AlO6SbSr2 (I4/m) / HSE06 / calculated direct band gap: 4.27 eV
GaRhSc2 (P4/mmm) / r2SCAN / bulk modulus B_0: 110 GPa
O20Sn7Ti3 (Cmmm) / MPB, on r2SCAN with the gap of HSE06 / minimum center-to-center spacing of two waveguides at a wavelength of 633 nm: 966 nm
LiNiZn3 (Cmcm) / r2SCAN / calculated E_g: 0.00 eV
Al5CuW2 (P-4m2), element: W / r2SCAN, harmonic / frequency of the lowest-lying optic mode at the Brillouin-zone centre (r²SCAN, imaginary taken as negative): 112 1/cm / highest Γ-point phonon frequency without LO-TO splitting (r2SCAN): 423 1/cm / softest cell-doubling zone-boundary phonon in r2SCAN (imaginary frequencies given as negative): 69 1/cm / r2SCAN imaginary soft-mode frequency (most negative value, 0 if none): 0 1/cm / r²SCAN maximum phonon frequency ω_max: 463 1/cm / first moment of the normalized r2SCAN phonon density of states: 252 1/cm
AgCo3NiO8 (C2/m) / r2SCAN+U / thermal-conductivity-weighted median phonon mean free path Λ_50 at 300 K (Boltzmann transport, r2SCAN with Hubbard U): 29.7 nm / Γ_4ph/Γ_total of heat-carrying phonons at 300 K (r2SCAN+U, BTE): 7.5 %
zircon-type scandium phosphate (I41/amd), (310) surface / r2SCAN+rVV10 / surface energy σ: 1.13 J/m^2
Fe2La7Li3O16 (Cm) / r2SCAN / E_form: -3.00 eV per atom
AgInTe4Zn2 (I-4), (100) surface / r2SCAN+rVV10 / surface energy σ: 0.66 J/m^2
CaGa2Ni (Cmcm) / r2SCAN / magnetic moment per atom: 0.00 μB per atom
Fe3IrNb2 (P63/mmc) / r2SCAN / bulk modulus B_0: 197 GPa
BaNb2O6 (Pmma) / HSE06 / calculated direct band gap: 3.89 eV [experiment: BaNb2O6 (C2221): band gap = 3.77 eV (powder, diffuse reflectance)]
InTeTl (P21/c) / r2SCAN+rVV10 / bulk modulus B_0: 25 GPa
CdCu2Ga2S8Zn3 (P1) / HSE06 / lattice contribution to the thermal conductivity at 300 K, maximum over all directions (Boltzmann transport, HSE06): 8.74 W/m·K
BNZr4 (Cmmm), (010) surface / r2SCAN / surface energy σ: 1.95 J/m^2
GeO4Ti (Cmmm), gap: own, wavelength: 589, thickness: 500 / r2SCAN with independent particles and r2SCANh's gap / variation of the optical absorption onset with polarisation: 0.57 eV / optical absorption coefficient α at 589 nm: 0.00 per μm / theoretical maximum solar cell efficiency for a film 500 nm thick: 2.2 % / high-frequency dielectric constant ε_∞ in the independent-particle approximation: 4.95
BeCd3S4 (I-42m) / a thermal average over PBEsol's bands (fitted to HSE06's, with spin-orbit coupling) / m*_h,cond (HSE06 bands): 0.971 m_e
Ca2GdO3 (P-3m1) / r2SCAN+rVV10 / bulk modulus B_0: 133 GPa
CuNb5Sn3 (P63/mcm) / r2SCAN / proportion of the positive part of the thermal expansion coefficient α at 300 K cancelled by phonons with Grüneisen parameter γ < 0, from the r2SCAN functional: 0.00 % / r2SCAN full-QHA average linear CTE at 300 K: 8.5 ppm/°C / tensile modulus × squared mean CLTE (300 K, r2SCAN): 15.4 J/(m³ K²)
CdCu4S8Sn2Zn (P-42m) / Boltzmann equation in r2SCAN+rVV10 / lattice thermal conductivity anisotropy ratio κ_max/κ_min at 300 K (BTE, r2SCAN): 1.30 / lowest directional κ_L at 300 K (r2SCAN, phonon BTE): 5.74 W/m·K / average frequency-normalised phonon broadening at 300 K from r2SCAN including dispersion interactions: 1.7 % / κ_l,avg (300 K, phonon BTE, r2SCAN): 6.88 W/m·K
Ir2RuTe6 (C2/m) / r2SCAN / R(58.4 nm) from TDDFT: 11.61 % / R(30.4 nm) from TDDFT: 0.37 % / inverse absorption coefficient α⁻¹ at 58.4 nm from time-dependent density functional theory: 16.7 nm / inverse absorption coefficient α⁻¹ at 30.4 nm from time-dependent density functional theory: 24.7 nm
N3ScTi2 (P-3m1), element: N, hole: half / r2SCAN, with half a hole / N K-edge first inflection point (half core hole): 397.4 eV / photon energy of the first N 1s absorption maximum with half a core electron removed: 399.0 eV / N 1s X-ray absorption cross section at the lowest-energy peak with half an electron removed from the core level: 1.459 Mb / energy of the strongest N K-edge peak with a half core hole: 399.0 eV
Be2F8Rb3Tl (P-3m1) / r2SCAN0, of the electrons alone, at long wavelengths / double refraction: 0.002 / refractive index n: 1.434
AlReSi (I4mm) / r2SCAN / average volume per atom: 13.5 Å³/atom
Hf6RuSb2 (P-62m) / r2SCAN / E_form: -0.55 eV per atom
Rb3TeSe2 (P-62m) / r2SCAN+rVV10 / energy separation to the next band at the valence band maximum: 0.00 eV / smallest energy separation to the next band among states near the valence band maximum: 0.00 eV / splitting between the spin-up and spin-down valence band maxima: 0.00 eV
Ag5S4Sb (Cc), (001) surface / r2SCAN / surface energy σ: 0.33 J/m^2
hafnium tungstate (C2/c) / r2SCAN+rVV10 / magnetic moment per atom: 0.00 μB per atom
Mg3Nb6O11 (P-3m1) / r2SCAN+U / modulus of rigidity (G): 95 GPa / tensile modulus: 246 GPa
Dy2O4Sr (Pnma) / r2SCAN+rVV10 / average volume per atom: 14.4 Å³/atom
Ca2Cu2Si3 (Cmcm) / r2SCAN / E_form: -0.43 eV per atom
NSiZr2 (P63/mmc) / anisotropic Eliashberg theory in r2SCAN / anisotropic Eliashberg Tc with the r2SCAN functional (incl. SOC correction, if any): 6.9 K